compound; space group; observed; functional; remark; cell volume per atom [A^3/atom]
TaMoSe4; Cm; -; PBE+D3(BJ); -; 20
Li2TaNbO6; R3; -; PET-OMat-S+D3(BJ) (machine-learned potential); -; 11
PtCuAl; Ima2; -; SevenNet-0 (machine-learned potential); doubtful: it relaxed to a cell whose proportions differ from the given one's by over 8%; 14
dhcp Al; P63/mmc; Al (Fm-3m): volume 16.60 Å³/atom (diffraction); MEAM (force field); -; 17